## wurtzite GaN (P6_3mc, hexagonal), +1.5% shear strain between [0001] and [1-100]
HSE06 results
calculated band gap: 3.16 eV
measured: unstrained GaN (wurtzite, P63mc): band gap = 3.4 eV (optical)

## orthorhombic HfMoGe (Pnma, orthorhombic), +1.5% biaxial strain in the (100) plane
r²SCAN results
lattice constant a: 6.894 Å
lattice constant b: 3.583 Å
lattice constant c: 8.440 Å
density: 11.06 g/cm³
mean distance to the nearest neighbour: 2.641 Å
shortest distance from Mo to its first shell of neighbours: 2.582 Å

## cubic ScCo2Pb (Fm-3m, cubic)
PBEsol results
density of states within about 0.2 eV of the Fermi level: 0.411 states/eV per atom
mean Fermi velocity: 4.151 10⁵ m/s
spin polarisation near the Fermi level: 65.83 %
largest spin moment on one atom: 0.663 μB

## triclinic ZnGa2STe2Se (P1, triclinic), +0.8% biaxial strain in the (100) plane
r²SCAN results
energy relative to the unstrained cell: 0.787 meV/atom
mean in-plane stress, positive in tension: 0.581 GPa

## tetragonal Ti4WCo5 (P4/mmm, tetragonal)
HSE06 results
density of states within about 0.2 eV of the Fermi level: 0.370 states/eV per atom
largest spin moment on one atom: 1.750 μB

## rhombohedral InAl6N7 (R3m, rhombohedral)
PET-OMat-S+D3(BJ) (machine-learned potential) results
shear modulus (Hill average): 113.2 GPa
Young's modulus (Hill average): 282.1 GPa
elastic constant C11: 358.8 GPa
elastic constant C12: 109.1 GPa
elastic constant C13: 77.46 GPa
elastic constant C33: 423.4 GPa

## Ca2BiIO6 (R3)
SevenNet-0 (machine-learned potential) results
bulk modulus: 59 GPa

## orthorhombic Mg2Cd2ZnTe5 (Imm2, orthorhombic)
PBEsol results
hole mass (harmonic mean over directions): 0.286 m_e
shear modulus (Hill average): 14.15 GPa
Young's modulus (Hill average): 38.03 GPa
Poisson's ratio (Hill average): 0.344
longitudinal speed of sound in a polycrystal: 3.452 km/s